## AlAsGaIn$_{2}$P$_{3}$ (space group Cm, monoclinic), +1% biaxial strain parallel to (010)
PBEsol results
volume: 23.6 Å³/atom

## Y3GaAlSb5 (space group R3m)
PBEsol results
volume: 35.3 Å³/atom

## CsSe$_{2}$Y (space group P$\bar{3}$m1, trigonal)
PET-OMAD-S+D3(BJ) (machine-learned potential) results
volume: 30.1 Å³/atom

## CaIn$_{2}$Mg (space group Fm$\bar{3}$m, cubic)
SOGGA11 results
volume: 27.6 Å³/atom

## Cd$_{3}$In$_{3}$P$_{3}$S$_{2}$Se (space group Cm, monoclinic)
rev-vdW-DF2 results
volume: 26.9 Å³/atom

## full-Heusler Co$_{2}$FeGe
PBEsol results
volume: 11.3 Å³/atom

## SrS2 (space group C2/c)
PET-OMat-S (machine-learned potential) results
volume: 26.2 Å³/atom

## Mg$_{2}$Pd$_{2}$Sn (space group Immm, orthorhombic)
HSE06 results
volume: 18.8 Å³/atom

## BaSr$_{3}$Zn$_{2}$ (space group P4mm, tetragonal), uniaxial strain ε = -1% along [001]
SevenNet-0 (machine-learned potential) results
volume: 39.8 Å³/atom

## Ag$_{2}$Ba$_{3}$Mg (space group P4/mmm, tetragonal)
SG4 results
volume: 34.4 Å³/atom

## Sb$_{2}$SnTe$_{4}$ (space group R$\bar{3}$m, rhombohedral), +1.2% biaxial strain parallel to (0001)
LDA results
volume: 31.5 Å³/atom
measured: unstrained Sb2SnTe4 (R-3m): volume 31.94 Å³/atom (diffraction)

## AuInLaZn$_{2}$ (space group F222, orthorhombic)
r²SCAN results
volume: 21.4 Å³/atom

## Pb3ZnSTe3 (space group Amm2)
HSE03 results
volume: 32.5 Å³/atom

## Cl$_{6}$Mo (space group P$\bar{3}$1m, trigonal), under 1.5 GPa pressure
rVV10 results
volume: 23.0 Å³/atom

## AgC$_{2}$CuF$_{6}$O$_{6}$S$_{2}$ (space group R3, rhombohedral)
LDA results
volume: 12.4 Å³/atom

## stannite Cu$_{2}$Se$_{4}$SnZn, uniaxial strain ε = -2.4% along [110]
HSE06 results
volume: 23.2 Å³/atom
measured: unstrained Cu2Se4SnZn (I-42m): volume 22.93 Å³/atom (diffraction)

## Cu$_{2}$InRh (space group P4/mmm, tetragonal)
SevenNet-l3i5 (machine-learned potential) results
volume: 14.9 Å³/atom

## LaOY$_{2}$Zr (space group P4/mmm, tetragonal)
SevenNet-0 (machine-learned potential) results
remark: doubtful: it relaxed to a cell whose proportions differ from the given one's by over 8%
volume: 24.9 Å³/atom

## BaO$_{4}$Pb$_{2}$Sr (space group P4/mmm, tetragonal)
SevenNet-l3i5 (machine-learned potential) results
volume: 19.1 Å³/atom

## CdHg$_{2}$Te$_{4}$Zn (space group P$\bar{4}$m2, tetragonal), +2% biaxial strain parallel to (110)
PET-OMat-S (machine-learned potential) results
volume: 35.3 Å³/atom

## BaO$_{3}$Zn$_{2}$ (space group Immm, orthorhombic)
HSE06 results
volume: 13.3 Å³/atom

## F$_{2}$N$_{2}$Zn (space group C2/m, monoclinic), under 0.5 GPa pressure
LDA results
volume: 12.4 Å³/atom

## Hf$_{2}$O$_{8}$Sr$_{2}$Zr (space group C2/m, monoclinic)
r²SCAN results
volume: 15.2 Å³/atom

## CoW (space group P4/mmm, tetragonal)
r²SCAN results
volume: 12.9 Å³/atom

## Ge$_{2}$SiSn (space group P3m1, trigonal)
SG4 results
volume: 24.6 Å³/atom

## SSe$_{3}$Sn$_{2}$ (space group C2, monoclinic)
r²SCAN+D3(BJ)-ATM results
volume: 30.2 Å³/atom

## Au$_{3}$InSb$_{2}$ (space group I4/mmm, tetragonal)
r²SCAN results
volume: 23.1 Å³/atom

## O$_{2}$Ti(B), uniaxial strain ε = +0.5% along [001]
PET-OMAD-S (machine-learned potential) results
volume: 11.8 Å³/atom
measured: unstrained TiO2 (P42/mnm): volume 10.39 Å³/atom (300 K, diffraction)

## BaMnSn (space group P4/nmm, tetragonal)
r²SCAN results
volume: 31.2 Å³/atom

## Li$_{2}$NaSb (space group Amm2, orthorhombic)
r²SCAN results
volume: 30.3 Å³/atom

## AlAs$_{7}$BiGa$_{7}$ (space group R3m, rhombohedral)
GFN1-xTB (tight binding) results
volume: 25.3 Å³/atom

## GeSi3 (space group P-4m2), +2.4% uniaxial strain along [100]
Tersoff (force field) results
volume: 20.9 Å³/atom